Calculated properties

[r2SCAN0] intermetallic Pd₂TiIn in Fm-3m, cubic: spin moment per Ti atom = 0.98 μ_B
[PBEsol] Ag2MoO4 in Fd-3m (remark: the highest of several): ωLO(Γ) = 838 1/cm
[PBE+D3] chalcopyrite copper indium telluride: lattice parameter a = 6.202 Å, cell parameter along the c axis = 12.433 Å [lab value: a = 6.179, c = 12.36 Å (tetragonal)]
[r²SCAN] NaCaB5O6(OH)6·5H2O in P-1: atomic volume = 8.4 Å3/atom [lab value: volume = 8.61 Å³/atom (diffraction)]
[revTPSS] θ-copper dialuminide in I4/mcm, tetragonal: K0 = 112 GPa [lab value: bulk modulus = 113.4 GPa (4.2 K, ultrasonic pulse-echo)]
[r²SCAN] chalcopyrite zinc silicon phosphide in I-42d, tetragonal: calculated band-gap energy = 1.56 eV [lab value: band gap = 2.1 eV (chalcopyrite, earlier experiments on single crystals)]
[LAK] Sn4As3 in R-3m (remark: without LO-TO splitting): top zone-centre optical mode = 173 1/cm [lab value: Sn4As3 (R3m): highest zone-centre phonon = 178 cm⁻¹ (single crystal, polarized Raman)]
[optB86b-vdW] full-Heusler Ni₂ZrSn: heat of formation = -0.54 eV/atom
[B3LYP] A15 V₃Ir in Pm-3n, cubic: lattice parameter a = 4.780 Å [lab value: a = 4.785 Å (Cr3Si type)]
[evGW0] demicheleite-(Cl) (BiSCl) in Pnma, on the r2SCAN+rVV10 structure: calculated band-gap energy = 2.94 eV [lab value: band gap = 1.89 eV (experimental value quoted from Springer Materials)]
[revPBE] zirconium tin sulfide ZrSnS₃ in Pnma, orthorhombic (remark: it relaxed far from the starting structure): lattice parameter a = 10.953 Å, unit cell dimension b = 3.764 Å, cell parameter along the c axis = 17.812 Å [lab value: a = 9.188, b = 3.717, c = 13.839 Å (diffraction, on the paper's own axes)]
[vdW-DF2] La₂Zr₂O₇ (lanthanum zirconate) in Fd-3m, cubic: K0 = 147 GPa [lab value: bulk modulus = 171 GPa (pyrochlore, 298 K, value for fully dense material, ultrasonic pulse-echo)]
[MS2] cesium palladium selenide Cs₂PdSe₈ in I4₁/acd, tetragonal: lattice parameter a = 15.166 Å, cell parameter along the c axis = 13.219 Å
[HSE06] NaAsS2 in P21/c: heat of formation = -0.65 eV/atom
[optB88-vdW] Mg3Cd in P63/mmc: lattice parameter a = 6.270 Å, cell parameter along the c axis = 5.084 Å [lab value: a = 6.273, c = 5.08 Å (hexagonal)]
[B3LYP] Tl₂S (thallium(I) sulfide) in R3, rhombohedral: heat of formation = -0.50 eV/atom [lab value: Tl2S (anti-CdI2 type): formation enthalpy = -97 kJ/mol]